Calculated properties

cubic BaF2 in Fm-3m | r2SCAN+D4 | ΔH_f -4.21 eV atom⁻¹ [observed: formation enthalpy = -1207.1 kJ/mol (298 K)]
Nd3Ni13B2 in P6/mmm | HSEsol | ΔH_f -0.37 eV atom⁻¹
Tl6SeI4 in P4/mnc | optB86b-vdW | ΔH_f -0.57 eV atom⁻¹ [observed: formation enthalpy = -609.7 kJ/mol (298 K, EMF)]
AuCd-type MoPt | r2SCAN meta-GGA | ΔH_f -0.35 eV atom⁻¹
BaMn2Sb2 in I4/mmm | r2SCAN, corrected for spin-orbit coupling | ΔH_f -0.75 eV atom⁻¹
LiN3 in C2/m | BLYP | ΔH_f -0.05 eV atom⁻¹ [observed: formation enthalpy = 2.6 kcal/mol (298 K)]
Li2O in Fm-3m | PET-OMATPES (a learned potential that was trained on r2SCAN), at its own relaxed structure and not DFT's | ΔH_f -2.02 eV atom⁻¹ [observed: formation enthalpy = -142.4 kcal/mol, or -2.058 eV/atom (fluorite type, 298 K)]
MgB4 in Pnma | r2SCAN meta-GGA | ΔH_f -0.17 eV atom⁻¹ [observed: formation enthalpy = -105.02 kJ/mol (powder, 298.15 K, equilibrium pressure)]
rutile MgF2 in P42/mnm | r2SCAN meta-GGA | ΔH_f -3.83 eV atom⁻¹ [observed: formation enthalpy = -1124 kJ/mol (quoted CODATA key value)]
Fe2(SeO3)3 in P63/m | r2SCAN+D4 | ΔH_f -1.14 eV atom⁻¹ [observed: Fe2(SeO3)3 (phase not stated): formation enthalpy = -1706.2 kJ/mol (298 K)]
Ti3O5(OH)2 in C2/m | r2SCAN+D4 | ΔH_f -2.72 eV atom⁻¹
SrMn2As2 in P-3m1 | HSE06 hybrid DFT | ΔH_f -0.95 eV atom⁻¹
Ca3Cr2Si3O12 in Ia-3d | vdW-DF2 | ΔH_f -3.05 eV atom⁻¹ [observed: formation enthalpy = -6034.6 kJ/mol (uvarovite, 298 K)]
Ba2ZnWO6 in Fm-3m | revTPSS | ΔH_f -2.48 eV atom⁻¹
CeAl2 in Fd-3m | r2SCAN0 | ΔH_f -0.67 eV atom⁻¹ [observed: formation enthalpy = -150 kJ/mol, or -0.518 eV per atom (give or take 0.021, at 300 K, by direct isoperibol calorimetry)]
Mg2Pb in Fm-3m | BLYP | ΔH_f -0.18 eV atom⁻¹ [observed: formation enthalpy = -50.1 kJ/mol (CaF2 type (C1), 298 K)]
K2Mo2O7 in P-1 | r2SCAN meta-GGA | ΔH_f -2.25 eV atom⁻¹
BeSO4 in I-4 | HSE06 hybrid DFT | ΔH_f -1.92 eV atom⁻¹ [observed: formation enthalpy = -288.05 kcal/mol (α, 298 K)]
Cr3B4 in Immm | MS2 | ΔH_f -0.33 eV atom⁻¹ [observed: formation enthalpy = -281.2 kJ/mol (orthorhombic, 298 K)]
BaNd2ZnO5 in I4/mcm | PBE+D3 | ΔH_f -2.83 eV atom⁻¹
Cr3C2 in Pnma | optB88-vdW | ΔH_f -0.14 eV atom⁻¹ [observed: formation enthalpy = -88.8 kJ/mol (orthorhombic, 298 K)]
dolerophanite (Cu2O(SO4)) | RPBE | ΔH_f -0.77 eV atom⁻¹ [observed: formation enthalpy = -917 kJ/mol (powder, 298.15 K, HCl solution calorimetry)]
FeGe(OH)6 in P1 | DFT (PBE) | ΔH_f -1.12 eV atom⁻¹
Hf2Au in I4/mmm | HSE06+D3 | ΔH_f -0.47 eV atom⁻¹
AgIO3 in Pca21 | rev-vdW-DF2 | ΔH_f -0.36 eV atom⁻¹ [observed: formation enthalpy = -0.3547 eV/atom (298 K)]
Heusler Pd2MnSn | r2SCAN+D3 | ΔH_f -0.55 eV atom⁻¹
Li2Pd3B in P4332 | RPBE | ΔH_f -0.46 eV atom⁻¹
Bi2Fe4O9 in Pbam | r2SCAN meta-GGA | ΔH_f -1.56 eV atom⁻¹
EuMg2Sb2 in P-3m1 | r2SCAN, corrected for spin-orbit coupling | ΔH_f -0.92 eV atom⁻¹
A15 Nb3Ge | LAK | ΔH_f -0.34 eV atom⁻¹
cubic KMnF3 | r2SCAN+D3 | ΔH_f -3.02 eV atom⁻¹
Fe2P in P-62m | optB88-vdW | ΔH_f -0.41 eV atom⁻¹ [observed: formation enthalpy = -39 kcal/mol (298 K)]